Calculated properties

DFT-PBEsol gives tetragonal TmMn2Sn2 (space group I4/mmm) (fixed TmMn2Ge2 cell) a mean nearest-neighbour distance of 2.524 Å and an average nearest-neighbor distance at the 5-coordinate Sn site of 2.424 Å. Experiment gives Sr3SiO (Pnma) an optical gap of 0.84 eV (from a Tauc plot for a direct gap, at room temperature, by diffuse reflectance, on a pressed powder). DFT-r2SCAN gives Sr3SiO (space group Imma) (+0.5% biaxial strain in the (100) plane) a computed minimum vertical band gap of 0.416 eV. MACE-MPA-0 (machine-learned potential) gives tetragonal Zr4PtCu (space group I422) an isotropic shear modulus μ (Hill approximation) of 22.12 GPa, a modulus of elasticity (Hill average) of 62.50 GPa, a C11 of 155.4 GPa, a C12 of 117.5 GPa, a C13 of 91.04 GPa and a C33 of 166.8 GPa. DFT (LDA) gives Ca3Sc2O6 (space group I4/mmm) (remark: doubtful: it includes the strain energy of another functional's geometry) a heat of formation of -3.44 eV atom⁻¹. DFT (LDA) gives triclinic C20H17ClN2O4 (space group P1) (remark: doubtful) a hole conductivity effective mass (directional harmonic mean) of 4.730 m₀. HSE06+D3(BJ) gives Hg3GeO4 (space group P1) (-1.5% biaxial strain in the (100) plane) a computed minimum vertical band gap of 3.161 eV. DFT-PBEsol gives orthorhombic TaW3Cu2 (space group Cmmm) (-1.5% uniaxial deformation along [010]) a computed energy band gap of 0.00 eV. DFT-HSE06 gives rutile WO2 (space group P42/mnm) (-1% biaxial strain in the (100) plane) a computed energy band gap of 0.00 eV. DFT-r2SCAN gives hexagonal Ni2Ge (space group P-62m) (ε_biax = +2% in the (0001) plane) an out-of-plane strain normal to (0001) of -3.064 %. HSE06+D3 predicts that C2As2F12N2Te4 (space group P21/c) (at 0.5 GPa) has a computed minimum vertical band gap of 2.183 eV. DFT-HSE06 predicts that trigonal Hf3B2N (space group P-3m1) (-2.4% uniaxial deformation along [0001]) has a volume of 13.0 Å³ per atom. PBEsol+DMFT predicts that rhombohedral Mg2Fe3Al (space group R-3m) has a largest persistent d-electron local moment in the paramagnet of 1.462 Bohr magnetons, a largest equal-time local magnetic moment of any d shell of 2.155 Bohr magnetons and a quasi-particle mass in units of the bare band mass of 3.575. mTASK gives tetragonal Nb4Al3 (space group I4/mmm) (ε_biax = +3% in the (001) plane) a density of states N(E) averaged over approximately EF ± 0.2 eV of 0.797 states/eV per atom. SevenNet-l3i5 (machine-learned potential) gives rhombohedral InGaF6 (space group R-3) (remark: without LO-TO splitting) a maximum zone-center phonon frequency (no LO-TO splitting) of 585 cm⁻¹. DFT-HSE06 gives trigonal SnCdS2 (space group P-3m1) a computed minimum vertical band gap of 1.263 eV. DFT-r2SCAN predicts that trigonal NiGe4 (space group P3121) has a mass per unit volume of 6.965 g/cm³, a mean nearest-neighbour distance of 2.474 Å, a lattice parameter a of 6.100 Å, a c of 7.751 Å and an average nearest-neighbor distance at the 8-coordinate Ni site of 2.495 Å.